## orthorhombic Rb2PbO3 (Cmcm, no. 63), +0.8% uniaxial strain along [100]
PBEsol results
lattice constant a: 10.87 Å
lattice constant b: 7.447 Å
lattice constant c: 6.027 Å
density: 5.803 g/cm³
mean distance to the nearest neighbour: 2.318 Å
shortest distance from Pb to its first shell of neighbours: 2.031 Å
expt.: unstrained Rb2PbO3 (Pnma): density 5.84 g/cm³ (single crystal, X-ray density, X-ray diffraction)

## monoclinic AuFeV2O7 (C2, no. 5)
PBE results
net moment: 0.45 μB per atom

## 1T-platinum disulphide
rev-vdW-DF2 results
volume: 18.1 Å³ per atom
expt.: volume 18.26 Å³/atom (diffraction)

## rutile germanium(IV) oxide (P4_2/mnm, no. 136), +1% biaxial strain in the (001) plane
PBE results
volume: 9.9 Å³ per atom
expt.: unstrained GeO2 (P42/mnm): volume 9.22 Å³/atom (diffraction)